Calculated properties

B1 strontium monosulfide, P = 3 GPa
functional: PBE
computed minimum direct band gap: 2.906 eV
experiment: SrS (NaCl structure, Fm-3m) at ambient pressure: smallest direct gap 4.83 eV (2 K, at X)

ditantalum pentoxide in #12
functional: PBE0
computed minimum direct band gap: 5.553 eV
experiment: Ta2O5 (Amm2): band gap 4.0 eV (powder, diffuse reflectance)

O₄SiSn in #216
functional: PBE
computed minimum direct band gap: 2.997 eV

Bi2Te3 in R-3m, +0.5% biaxial strain in the (0001) plane
functional: r²SCAN
computed minimum direct band gap: 0.410 eV
experiment: unstrained Bi2Te3 (R-3m): smallest direct gap 0.18 eV

STeZn₂ in #160, (0001) plane strained biaxially by -1.6%
functional: GLLB-SC
computed minimum direct band gap: 0.826 eV

CuAu-ordered GaInSb₂
functional: r²SCAN
remark: doubtful: the gap is so narrow that the bands may be crossed or inverted
computed minimum direct band gap: 0.123 eV
experiment: Ga0.5In0.5Sb (alloy, F-43m): band gap 0.43 eV

CuS₃Ta in #62, (001) plane strained biaxially by -1.2%
functional: PBE0
remark: doubtful: the step to a band edge, which was taken from another method's bands, may not hold here
computed minimum direct band gap: 1.771 eV
experiment: unstrained CuS3Ta (Pnma): band gap 1.24 eV (photoluminescence)

lanthanum scandium oxide in #167, P = 2 GPa
functional: LDA
computed minimum direct band gap: 3.976 eV
experiment: LaScO3 (Pnma) at ambient pressure: band gap 6.0 eV (onset of optical conductivity)

LaAlPAs in P3m1
functional: PBEsol
remark: doubtful: the gap is so narrow that the bands may be crossed or inverted
computed minimum direct band gap: 0.626 eV

AuC₂N₂Na in #148
functional: HSE06
computed minimum direct band gap: 2.235 eV

Cd₄SSeTe₂ in #156, uniaxial strain ε = -2% along [0001]
functional: revPBE
computed minimum direct band gap: 0.406 eV

NaNbO3 in R3m, +0.8% biaxial strain in the (0001) plane
functional: RPBE
computed minimum direct band gap: 3.428 eV
experiment: unstrained NaNbO3 (Pbcm): smallest direct gap 4.45 eV (295 K, spectroscopic ellipsometry)

GeO₄Si in #216
functional: GW (G0W0 from PBE)
computed minimum direct band gap: 7.145 eV

InGaAl2N4 in Pm, +0.75% uniaxial strain along [100]
functional: HSE06@PBE
computed minimum direct band gap: 2.802 eV

stannous selenide, sheet, using the GeSe cell parameters
functional: PBE
computed minimum direct band gap: 0.895 eV

Ag2PbP2O7 in P-1
functional: HSE06@PBE
computed minimum direct band gap: 3.789 eV

2H delafossite silver aluminium oxide, P = 8 GPa
functional: r2SCAN+rVV10
computed minimum direct band gap: 3.197 eV

Bi2ScAlO6 in P4/mmm
functional: PW91
computed minimum direct band gap: 0.989 eV

GaN₂Sc in #156, P = 5 GPa
functional: GW (G0W0 from PBE)
computed minimum direct band gap: 3.322 eV

ZnO in P63mc
functional: PBE0@PBE
computed minimum direct band gap: 3.208 eV
experiment: ZnO (wurtzite, P63mc): band gap 3.4 eV (300 K)

Ga₃O₆Sc in #146
functional: r²SCAN
computed minimum direct band gap: 3.804 eV

InGa3Se4 in P3m1, +2% biaxial strain in the (0001) plane
functional: HSE06+D3(BJ)
computed minimum direct band gap: 0.915 eV

AsSSbTe₂, sheet, +1% in-plane biaxial strain
functional: GLLB-SC
computed minimum direct band gap: 1.424 eV

MoS₄W, sheet, uniaxial strain of +3% in the sheet plane, transverse to the shortest primitive vector
functional: HSE06@PBE
computed minimum direct band gap: 2.223 eV

MoSe₄W in #187, (0001) plane strained biaxially by +3.6%
functional: HSE06
computed minimum direct band gap: 1.451 eV
experiment: unstrained MoSe4W (alloy, P63/mmc): smallest direct gap 1.6 eV (80 K, reflectance)

hafnium zirconate in #115
functional: GW (G0W0 from PBE)
computed minimum direct band gap: 5.942 eV

GeSi₄ in #160, uniaxial strain ε = +2% along [0001]
functional: LDA
computed minimum direct band gap: 1.359 eV

AuInCl4 in C2/m, at 2 GPa
functional: GW (G0W0 from PBE)
computed minimum direct band gap: 2.547 eV

GaIn₃Se₂Te₂ in #156, (0001) plane strained biaxially by -1.6%
functional: HSE06@PBE
remark: doubtful: the step to a band edge, which was taken from another method's bands, may not hold here
computed minimum direct band gap: 0.298 eV

Al₄GaIn₃O₁₂ in #146, P = 20 GPa
functional: revPBE
computed minimum direct band gap: 3.256 eV

Hg₃Mg₅S₄Se₄ in #160
functional: WC
computed minimum direct band gap: 0.149 eV

calcite-type magnesium carbonate
functional: PBE+D3
computed minimum direct band gap: 5.544 eV